First-principles data

Calculations on Ir3V2Si [P4/mmm, no. 123] with LAK yield an atomic volume of 14 A^3/atom. With HISS, we obtain for Li2KF3 [Immm, no. 71] (+1.6% (010) biaxial strain) a softest optical mode frequency at q = 0 (negative if unstable) of 121.1 1/cm. With PBEsol, we obtain for ZnCd2 [Fm-3m] (on the lattice of ZnSn2) (remark: doubtful) a density of electronic states g(E) within roughly 0.2 eV on either side of the Fermi level of 0.389 states/eV per atom and an avg. Fermi velocity v_F of 11.83 10⁵ m/s. Calculations on θ-MnN [I4/mmm, no. 139] (+0.8% (001) biaxial strain) with optPBE-vdW yield a magnetic moment of 0.0 μ_B/atom. Calculations on AlAgS2 [P-4m2, no. 115] with SG4 yield a formation enthalpy of -0.6 eV atom⁻¹. With MACE-MPA-0 (machine-learned potential), we obtain for CuPdSr2 [R3m, no. 160] a bulk modulus K of 20 GPa. With AM05, we obtain for Ta2V [P-3m1, no. 164] (at the lattice parameters of VMo2) a density of electronic states g(E) within roughly 0.2 eV on either side of the Fermi level of 1.356 states/eV per atom and an avg. Fermi velocity v_F of 3.466 10⁵ m/s. Calculations on ordered AlAs0.75Sb0.25 [Pmm2, no. 25] (-0.5% (001) biaxial strain) with r2SCAN yield a d_max from Al to its first coordination shell of 2.635 angstrom and a strain component in the direction normal to (001) of 0.474 %. With PBEsol, we obtain for MnCo2Ge [Fm-3m] a density of electronic states g(E) within roughly 0.2 eV on either side of the Fermi level of 0.317 states/eV per atom, an avg. Fermi velocity v_F of 5.092 10⁵ m/s, a spin polarization near the Fermi level of 97.41 % and a highest spin moment of any atom of 2.987 Bohr magnetons. Experiment gives MnCo2Ge (Fm-3m) an ordered moment of 3.25 μB (for Mn, XMCD). Calculations on ordered CuGaSe1.5Te0.5 [C2, no. 5] (shear strain of +1.2% between the [100] and [010] directions) with HSE06 (remark: without LO-TO splitting) yield a highest Γ-point phonon frequency of 243 1/cm. With HSE06, we obtain for Rb2SiF2Cl4 [C2/m, no. 12] a computed band-gap energy of 6.0 eV. Calculations on SnS2 [Fd-3m] with HSE06 yield a computed band-gap energy of 2.1 eV. In experiments on SnS2 (berndtite, P-3m1), the band gap is 2.1 eV.